formula, space group, system, theory, remark, result, experiment
PdCuSb2, P-3m1, -, DFT-PBEsol, -, bulk modulus B 105 GPa, -
Ba3Fe2PbO9, No. 164, -, DFT-HSE06, not the ground state, DOS near E_F (about ±0.4 eV) 0.076 states/eV per atom; spin polarization near E_F 95.24 %; maximum spin magnetic moment on a single atom 3.705 μ_B, -
ZB gallium arsenide, -, shear strain of +0.75% between the [110] and [001] directions, r2SCANh, -, theoretical bandgap 1.52 eV, "unstrained GaAs (zincblende, F-43m): band gap 1.43 eV"
Cs2SrPb2Se4, No. 12, ε_biax = -1.5% in the (001) plane, DFT (LDA), -, theoretical E_g (direct) 1.026 eV, -
pseudobrookite-type magnesium dititanate, -, -, DFT-PBEsol, -, theoretical bandgap 2.83 eV, band gap 3.4 eV (pseudobrookite)
MgYAg2Si2, P-3m1, -, SCAN, -, DOS near E_F (about ±0.2 eV) 0.305 states/eV per atom, -
CdPbSeTe, No. 156, pressure: 4.5 GPa, r2SCAN+D3(BJ), -, lattice constant a 4.178 angstrom; unit-cell edge length c 15.71 angstrom; crystal density 7.357 g/cc; mean NN distance 2.758 angstrom; shortest Pb nearest-neighbour distance 2.775 angstrom; distance from Pb to its farthest first-shell neighbor 2.978 angstrom, -
SrHfNiAs2, No. 119, -, DFT-HSE06, -, ΔH_f -0.99 eV atom⁻¹, -
Sb2S2Se, R3m, -, MACE-MPA-0+D3(BJ) (machine-learned potential), -, cell volume per atom 24.3 A^3/atom, -
dimanganese arsenide, No. 129, -, DFT-HSE06, -, DOS near E_F (about ±0.2 eV) 0.200 states/eV per atom; spin polarization near E_F -18.19 %; maximum spin magnetic moment on a single atom 4.446 μ_B, "ordered moment 3.5 μB (for Mn, neutron powder diffraction)"
KRhF6, No. 148, pressure: 5 GPa, DFT-PBEsol, -, cell volume per atom 12.4 A^3/atom, -
SnGe5Se5Te, No. 156, pressure: 1.5 GPa, BEEF-vdW, -, cell volume per atom 25.5 A^3/atom, -
RbC2O2, No. 12, lattice fixed to that of CsC2O2, HSE06+BSE, -, lowest direct exciton binding energy 3.232 eV, -
HfZr2Pt3Zn3, No. 38, -, TASK, -, DOS near E_F (about ±0.4 eV) 0.541 states/eV per atom, -
NaAg4I5, No. 139, -, GFN1-xTB (tight binding), -, theoretical E_g (direct) 2.686 eV, -
CdZnS2, No. 31, -, SevenNet-l3i5 (machine-learned potential), -, cell volume per atom 23.0 A^3/atom, -
Nb3W5, No. 65, -, SCAN, -, DOS near E_F (about ±0.2 eV) 0.436 states/eV per atom, -
ZnAl2Se3S, No. 8, -, DFT-PBEsol, -, ΔH_f -0.84 eV atom⁻¹, -
SnPb5C4Ge2, No. 1, -, DFT (LDA), -, cell volume per atom 20.2 A^3/atom, -
zirconium disulfide, No. 166, pressure: 1 GPa, r2SCAN+D3(BJ), -, cell volume per atom 22.6 A^3/atom, -
PtCo2Pd, P4mm, -, PET-OMat-S (machine-learned potential), -, cell volume per atom 13.3 A^3/atom, -
Ni3Sn, I4/mmm, -3% biaxial strain in the (110) plane, WC, -, cell volume per atom 12.4 A^3/atom, unstrained Ni3Sn (Fm-3m): volume 13.37 Å³/atom (diffraction)
PtAgCu, No. 107, -, DFT (LDA), doubtful: it includes the strain energy of another functional's geometry, ΔH_f -0.01 eV atom⁻¹, -
La2Ir2Zn, No. 71, -, DFT (LDA), -, theoretical bandgap 0.00 eV, -
CuC2NH2Br, P-1, "+2.4% biaxial strain in the (010) plane, other dimensions held", HSE06+D3(BJ), -, lowest optical-branch frequency at the BZ center (negative for an imaginary mode) 43.18 cm-1, -
InGaAlN3, P3m1, -1% uniaxial strain along [0001], PET-OMAD-S (machine-learned potential), -, elastic strain energy 1.181 meV per atom; uniaxial stress σ (positive in tension) -3.042 GPa, -
MgCdSi2Sb3P, No. 1, -, PET-OMat-S (machine-learned potential), -, ΔH_f -0.04 eV atom⁻¹, -
Ta2PtPd, No. 65, -, DFT-r2SCAN, without LO-TO splitting, maximum zone-center phonon frequency (no LO-TO splitting) 204 cm-1, -
sodium thiophosphate, No. 31, -, DFT-PBEsol, -, cell volume per atom 25.7 A^3/atom, "Na3PS4 (P-421c): volume 21.44 Å³/atom (300 K, diffraction)"
AlNiPt2, No. 123, -, r2SCAN+SOC, -, net magnetic moment μ 0.20 μ_B/atom, -
NbIr2Al, No. 225, -, DFT-HSE06, -, ΔH_f -0.63 eV atom⁻¹, -
titanium monofluoride, No. 166, ε_biax = -2% in the (0001) plane, PBEsol+DMFT, -, largest lasting magnetic moment of any d shell in the paramagnetic regime 0.071 μ_B; maximum instantaneous local moment of a d shell 1.552 μ_B; mass enhancement m*/m 1.233, -